{"compound": "γ-CuI", "space_group": "F-43m", "system": "on the r2SCAN+rVV10 structure", "method": "hybrid DFT (HSE06)", "calculated direct gap Eg^dir [eV]": 2.72, "measured": "band gap = 2.95 eV"}
{"compound": "L12 PdCu3", "space_group": "Pm-3m", "method": "B3LYP", "formation energy from the elements [eV/atom]": -0.16}
{"compound": "β-FeSe", "space_group": "P4/nmm", "method": "DFT (r2SCAN)", "a-axis lattice constant [Å]": 3.931, "length of lattice vector c [Å]": 5.771, "measured": "a = 3.76 Å (bulk)"}
{"compound": "hexagonal Na3Sb", "method": "HSE06+D3", "calculated bandgap energy [eV]": 1.29, "measured": "band gap = 1.1 eV (hexagonal, n-type photocathode)"}
{"compound": "cubic BaZrO3", "space_group": "Pm-3m", "method": "HSEsol", "highest Γ phonon frequency (with NAC) [1/cm]": 717}
{"compound": "rock-salt KCl", "space_group": "Fm-3m", "method": "r2SCAN+rVV10", "formation energy from the elements [eV/atom]": -2.29, "measured": "formation enthalpy = -2.26 eV/atom (NaCl type)"}
{"compound": "garnet-type Co3Al2Si3O12", "method": "rev-vdW-DF2", "μ_spin(Co) [μB]": 2.54}
{"compound": "2H-WSe2", "system": "structure from r2SCAN with the rVV10 vdW correction", "method": "QSGW", "calculated bandgap energy [eV]": 1.62, "measured": "band gap = 1.2 eV (n-type)"}
{"compound": "ZnAl2O4 spinel", "method": "r2SCAN, harmonic", "remark": "without LO-TO splitting", "highest Γ-point phonon frequency [1/cm]": 781, "measured": "highest zone-centre phonon = 758 cm⁻¹ (single crystal, Raman)"}
{"compound": "Mn3Si", "space_group": "Fm-3m", "method": "MACE-MPA-0 (a learned potential that was trained on PBE), at its own relaxed structure and not DFT's", "volume per atom [Å³/atom]": 10.9, "measured": "volume = 11.67 Å³/atom (diffraction)"}
{"compound": "Si", "method": "r2SCAN-L", "TO phonon frequency at Γ [1/cm]": 515, "wavenumber of the LO mode at the zone centre [1/cm]": 515, "measured": "zone-centre TO phonon = 520 cm⁻¹ (diamond, single crystal, Raman), zone-centre LO phonon = 15.53 THz (diamond)"}
{"compound": "orthorhombic Ru2Si3", "method": "vdW-DF-cx", "a-axis lattice constant [Å]": 11.063, "b lattice parameter [Å]": 8.964, "length of lattice vector c [Å]": 5.536, "measured": "a = 10.991, b = 8.905, c = 5.495 Å (diffraction, on the paper's own axes)"}
{"compound": "tetragonal WOCl4", "space_group": "I4", "method": "PBE+U", "highest Γ phonon frequency (with NAC) [1/cm]": 882}
{"compound": "CaGeO3 perovskite", "space_group": "Pnma", "method": "BEEF-vdW", "C33 [GPa]": 282, "C44 [GPa]": 109, "C66 [GPa]": 128}
{"compound": "fluorite CdF2", "method": "r2SCANh", "volume per atom [Å³/atom]": 12.9, "measured": "volume = 13.03 Å³/atom (diffraction)"}
{"compound": "rhombohedral Tl3AsSe3", "space_group": "R3m", "method": "revTPSS", "a-axis lattice constant [Å]": 9.923, "length of lattice vector c [Å]": 7.046, "measured": "a = 9.87, c = 7.094 Å (single crystal)"}
{"compound": "Y-211 (BaY2CuO5)", "method": "revPBE", "static dielectric constant": 24.7, "measured": "static permittivity = 8.3 (ceramic, microwave frequency, CIP sample)"}
{"compound": "ZnO", "method": "BLYP", "static dielectric constant": 11.0, "measured": "static permittivity = 8.5 (300 K)"}
{"compound": "cubic Sr", "space_group": "Fm-3m", "method": "r2SCANh", "volume per atom [Å³/atom]": 57.6, "measured": "volume = 56.32 Å³/atom (diffraction)"}
{"compound": "LiAl(PO4)(OH)", "space_group": "P-1", "method": "r2SCAN0", "calculated direct gap Eg^dir [eV]": 9.32}
{"compound": "gamma-Ni31Si12", "method": "BEEF-vdW", "μ_spin(Ni) [μB]": 0.00}
{"compound": "Mo5Ge3", "space_group": "P63/mcm", "method": "r2SCAN-L", "volume per atom [Å³/atom]": 15.3}
{"compound": "tetragonal CoGa3", "space_group": "P4_2/mnm", "method": "HSEsol", "formation energy from the elements [eV/atom]": -0.18, "measured": "formation enthalpy = -118 kJ/mol (give or take 0.023, by high-temperature direct synthesis calorimetry)"}
{"compound": "alpha-Cr2O3", "method": "DFT-PBEsol", "a-axis lattice constant [Å]": 4.843, "length of lattice vector c [Å]": 13.742, "measured": "a = 4.951, c = 13.566 Å"}